Calculated properties

* Cd3S2Se (space group P3m1, trigonal), (11-20) slab, film 6.4 angstroms in thickness: PBE calculated lowest direct bandgap 1.643 eV
* B20 CoGe (space group P213), (001) surface, 9.3 Å film: r2SCAN ⟨dNN⟩ 2.344 angstrom, slab thickness between the outermost nuclei 7.952 angstrom, shortest interatomic distance 2.322 angstrom
* scheelite-type PbWO4 (space group I41/a): RPBE calculated energy band gap 2.93 eV [expt.: band gap 3.9 eV (scheelite)]
* TiMoN2 (space group Pmm2, orthorhombic), neutral point defect V_Ti, 32-atom supercell: r2SCAN electronic DOS in a window of about ±0.4 eV centered on the Fermi energy 0.244 states/eV per atom
* CdO (space group F-43m): PBEsol enthalpy of formation -1.00 eV/atom [expt.: CdO (monteponite, Fm-3m): formation enthalpy -1.34 eV/atom (298 K)]
* Ga5AsSb4 (space group I-4m2, tetragonal): PBE calculated energy band gap 0.00 eV [expt.: GaAs0.2Sb0.8 (alloy, F-43m): band gap 0.68 eV (polycrystal, 300 K, optical)]
* Hf3ZrO8 (space group Pmm2), neutral O vacancy (site 6 of 6), 24-atom cell, from the pure elements: MACE-MPA-0 (machine-learned potential) formation energy 5.92 eV
* CuPt-ordered InAlP2 (space group R3m, rhombohedral), (11-20) slab, film 12.1 angstroms in thickness: PBE surface energy per unit area 0.67 J/m²
* CdHgZnTe3 (space group P3m1, trigonal), neutral point defect V_Te (next to 3 Hg and 1 Zn), 24-atom supercell: PBEsol average outward breathing displacement of the defect's nearest neighbours -0.154 angstrom, maximum host-atom displacement 1.364 angstrom
* ZnO, thin film exposing the (110) face, ~9 Å thick, outermost Zn replaced by Fe: PBEsol work function φ 4.05 eV
* IrAl2 (space group P4/mmm, tetragonal): r2SCAN+rVV10 electronic DOS in a window of about ±0.4 eV centered on the Fermi energy 0.280 states/eV per atom
* Ni2B (space group I4/mcm, tetragonal), (101) slab, film 4.8 angstroms in thickness: PET-OMat-S (machine-learned potential) surface energy per unit area 2.25 J/m²
* brunogeierite (Fe2GeO4): PBE electronic DOS in a window of about ±0.4 eV centered on the Fermi energy 0.451 states/eV per atom, electron spin polarization in an energy window around EF -98.90 %, maximum local spin moment 3.696 Bohr magnetons [expt.: ordered moment 4.05 μB (for Fe, 1.8 K, neutron powder diffraction)]
* PtNiSi2 (space group Pmn2_1, orthorhombic), (100) slab, film 5.3 angstroms in thickness: PBE surface energy per unit area 1.53 J/m²
* AuAg6 (space group R-3, rhombohedral), (11-20) slab, film 7.6 angstroms in thickness: PBE electronic DOS in a window of about ±0.2 eV centered on the Fermi energy 0.250 states/eV per atom
* Sn2S3Te (space group Ima2, orthorhombic), point defect Sb_Sn (next to 4 S and 2 Te), substituted fraction x = 1/8: vdW-DF-cx (remark: doubtful) total magnetic moment per cell 0.126 Bohr magnetons, maximum local spin moment 0.045 Bohr magnetons
* fcc Ti: PBE electronic DOS in a window of about ±0.4 eV centered on the Fermi energy 1.624 states/eV per atom
* In2Al3P5 (space group Imm2, orthorhombic), (100) slab, film 6.0 angstroms in thickness: PBEsol surface energy per unit area 0.91 J/m²
* PtPd2NiSi3Ge (space group Pm, monoclinic): PET-OMat-S (machine-learned potential) modulus of rigidity (Hill average) 55.47 GPa, VRH Young's modulus 147.7 GPa, highest zone-center phonon frequency of the computed cell 400.4 1/cm, ΔH_mix relative to PtPd2NiGe4 (Pm) and PtPd2NiSi4 (Pm) -0.826 meV per atom
* Pt2GeSi (space group Pmc2_1, orthorhombic), neutral point defect V_Pt (next to 4 Ge, 4 Pt and 2 Si), 32-atom supercell, referenced to the pure elements: r2SCAN (remark: doubtful: it includes the strain energy of another functional's geometry) formation energy 1.10 eV
* Mg2AlB6 (space group Cmmm, orthorhombic): PET-OMAD-S (machine-learned potential) average volume per atom 9.1 Å³ per atom
* FeNiB (space group Ima2, orthorhombic), neutral point defect B_Ni, 24-atom supercell: PBEsol electronic DOS in a window of about ±0.4 eV centered on the Fermi energy 0.745 states/eV per atom, electron spin polarization in an energy window around EF -31.95 %, total magnetic moment per cell 14.47 Bohr magnetons, maximum local spin moment 1.919 Bohr magnetons
* zinc-blende AlP (space group F-43m, cubic), (110) slab, film 15.5 angstroms in thickness: PBEsol E_vac − E_CBM 4.62 eV
* MgAg2 (space group C2/m, monoclinic): PBE enthalpy of formation -0.14 eV/atom
* TaNbCo6 (space group P4/mmm), neutral Co vacancy (next to 8 Co and 4 Nb), 32-atom cell: PBE electronic DOS in a window of about ±0.4 eV centered on the Fermi energy 1.123 states/eV per atom
* InGa2AsSb2 (space group P3m1, trigonal), point defect Se_As, substituted fraction x = 1/4: PBEsol electronic DOS in a window of about ±0.4 eV centered on the Fermi energy 0.143 states/eV per atom
* TiTaTe4 (space group P-3m1, trigonal): TPSS electronic DOS in a window of about ±0.4 eV centered on the Fermi energy 0.548 states/eV per atom
* KLaTi2O6 (space group I-42m), (100) surface, 8.3 Å film: LDA (remark: doubtful: it includes the strain energy of another functional's geometry) surface energy per unit area 1.21 J/m²
* cubic ZnS, (110) slab, film 5.7 angstroms in thickness: PBE+D3(BJ) calculated lowest direct bandgap 2.581 eV [expt.: bulk ZnS (β, F-43m): band gap 3.6 eV (0 K)]
* LaYH6O6 (space group P-6, hexagonal): SevenNet-0 (machine-learned potential) (remark: doubtful: the cell is unstable against strain in DFT) compression modulus 63 GPa
* MgZn3O4 (space group P3m1), neutral O vacancy (site 1 of 4), 32-atom cell, from the pure elements: LDA (remark: doubtful: it includes the strain energy of another functional's geometry) formation energy 5.25 eV
* L12 Au3Ag (space group Pm-3m, cubic): r2SCAN length of lattice vector a 4.117 angstrom